Computed values

PBE+D3(BJ) predicts that Zn2HgPSb (space group P4mm, no. 99) has a mass per unit volume of 6.964 g cm⁻³, an average distance from each atom to its closest neighbor of 2.611 Å and a lattice parameter a of 3.825 Å. DFT-PBEsol gives Al3NPAs (space group P3m1, no. 156) (ε_biax = -1.6% in the (0001) plane) a lattice parameter a of 3.599 Å, a unit-cell parameter c of 9.197 Å, a mass per unit volume of 3.233 g cm⁻³, an average distance from each atom to its closest neighbor of 2.137 Å, a shortest P–neighbor distance in the first coordination shell of 2.279 Å and a longest P–neighbour distance in the first coordination sphere of 2.352 Å. revPBE gives cubic TaC a density of states N(E) averaged over approximately E_F ± 0.2 eV of 0.322 states/eV per atom and an average v_F of 9.470 10⁵ m/s. PET-OMAD-S (machine-learned potential) gives Al3Ga3Zr2 (space group P-4m2, no. 115) a Hill shear modulus of 51.56 GPa, a Young's modulus E in the Hill approximation of 130.9 GPa, an elastic constant C11 of 149.0 GPa, an elastic constant C12 of 66.89 GPa, an elastic constant C13 of 68.43 GPa and an elastic constant C33 of 145.9 GPa. DFT-PBEsol gives CoMoSi (space group F-43m, no. 216) a volume per atom of 13.8 A^3/atom. HSE06@PBE gives AlGa5N6 (space group P3m1, no. 156) (ε_biax = +0.8% in the (0001) plane) a computed energy gap of 3.41 eV. HSEsol gives TaScY2O7 (space group Cmmm, no. 65) (same cell size and shape as La2ScTaO7) a computed energy gap of 4.51 eV. In the lab, Cd0.5Zn0.5S0.5Se0.5 (wurtzite, P63mc) shows a band gap of 2.45 eV (film, 300 K, optical transmission). HSE06@PBE predicts that CdZnSSe (space group Pmm2) (+1% biaxial strain in the (010) plane) has a computed energy gap of 1.76 eV.